First-principles data

According to DFT (r2SCAN), Sb3AsSe3 (space group R3m, #160) has a volume per atom of 33.7 Å3/atom.
At the DFT (PBEsol) level, ZrSiC2 (space group P3m1, #156) shows a lowest optical-branch frequency at the BZ center (negative for an imaginary mode) of -36.18 cm^-1.
According to DFT-LDA, MoSiC2 (space group P-4m2, #115) has an E_f of 0.41 eV/atom.
According to SevenNet-l3i5 (machine-learned potential), CdSiAsI (space group P3m1, #156) (remark: doubtful: it includes the strain energy of another functional's geometry) has an E_f of 0.25 eV/atom.
At the DFT (PBE) level, Cd4S3Se (space group Pmm2) (+1.6% biaxial strain in the (001) plane, other dimensions held) (remark: without LO-TO splitting) shows a maximum zone-center phonon frequency (no LO-TO splitting) of 260 cm^-1.
According to DFT (PBE), CaB2SnO6 (space group R-3) (remark: without LO-TO splitting) has a maximum zone-center phonon frequency (no LO-TO splitting) of 1195 cm^-1.
According to LAK, hafnium germanate (HfGeO4) (space group P-4m2, #115) (remark: doubtful: it includes the strain energy of another functional's geometry) has an E_f of -2.64 eV/atom.
When PbFe0.5Nb0.5O3 (alloy, rhombohedral perovskite, R3) is measured, the ordered moment is 0.8 μB (polycrystal, for Fe, 77 K, neutron diffraction). At the B3LYP level, NbFePb2O6 (space group Pmm2, #25) (alternating spin-up and spin-down (100) planes) shows a maximum local spin moment of 4.062 Bohr magnetons.
According to DFT (PBE), La2CdSn (space group Amm2) has a near-Fermi-level density of states (DOS, window half-width ≈ 0.2 eV) of 1.330 states/eV per atom and a Fermi-surface average of v_F of 1.830 10⁵ m/s.
According to PET-OMAD-S (machine-learned potential), MgCd2SSe2 (space group Imm2) has a volume per atom of 26.2 Å3/atom.
According to DFT (PBEsol), HfTaTi2Si4 (space group Pmmm, #47) ((001) biaxial strain, ε = +1%) has a near-Fermi-level density of states (DOS, window half-width ≈ 0.2 eV) of 0.560 states/eV per atom, an elastic strain energy of 1.649 meV per atom and an average in-plane stress (tensile positive) of 1.658 GPa.
According to CHGNet 0.3.0 (machine-learned potential), BFN (Ba2FeNbO6) (space group P4/mmm, #123) (under uniaxial strain of +2% in the [100] direction) (remark: not the ground state) has an elastic strain energy of 3.136 meV per atom and a stress along the uniaxial loading direction (positive for tension) of 3.505 GPa.
At the DFT (r2SCAN) level, Ga5AlN3Sb3 (space group Pm) (remark: doubtful: it includes the strain energy of another functional's geometry) shows an E_f of -0.15 eV/atom.
At the DFT (PBE) level, ordered Cd0.5Zn0.5S (space group P-4m2, #115) ((001) biaxial strain, ε = -3%) shows a calculated band gap of 1.34 eV.
According to mBJ, GaAlNP (space group R3m) (at 6 GPa) has a calculated band gap of 0.00 eV.
According to DFT (PBEsol), a nanosheet of Ga2In2SSe3 (in-plane strain: -0.75%, biaxial) has an average nearest-neighbor distance of 2.451 Å, a thickness between the outermost atoms of 5.194 Å, a shortest In nearest-neighbour distance of 2.549 Å and a maximum first-shell bond length around indium of 2.641 Å.
At the DFT (PBEsol) level, a sheet of BiSb3Se2Te4 (-0.8% uniaxial strain in its plane, at right angles to a shortest lattice vector) shows a calculated minimum direct band gap of 0.927 eV.
According to MACE-MPA-0 (machine-learned potential), VTiSi2 (space group Pmm2, #25) ((010) biaxial strain, ε = -1.2%) has an elastic strain energy of 1.932 meV per atom and an average in-plane stress (tensile positive) of -1.875 GPa.
At the DFT (r2SCAN) level, ordered Si0.125Ge0.875 (space group Cm, #8) (pressurized to 4 GPa) shows an a-axis length of 14.59 Å, a lattice parameter b of 3.909 Å, a lattice parameter c of 6.768 Å, a density ρ of 5.211 g cm⁻³, an average nearest-neighbor distance of 2.390 Å and a shortest Ge nearest-neighbour distance of 2.370 Å.
At the DFT (PBEsol) level, InSc6N7 (space group R-3m, #166) (pressurized to 6 GPa) (remark: doubtful: the gap is so narrow that the bands may be crossed or inverted) shows a calculated band gap of 0.13 eV.
According to SevenNet-0 (machine-learned potential), ThSbSe (space group P4/nmm, #129) (same cell size and shape as ThSbTe) has a bulk modulus B of 49 GPa.
As measured, FePb2TaO6 (alloy, R3m) has an ordered moment of 3.08 μB (for Fe, 10 K, neutron powder diffraction). At the DFT-LDA level, FePb2TaO6 (space group Pmma) (remark: not the ground state) shows a maximum local spin moment of 3.565 Bohr magnetons.
According to PET-OMAD-S (machine-learned potential), PbGaPt6 (space group P4/mmm, #123) has a lowest optical-branch frequency at the BZ center (negative for an imaginary mode) of 58.04 cm^-1.
According to MACE-MPA-0 (machine-learned potential), delafossite CoPdO2 has a volume per atom of 11.0 Å3/atom.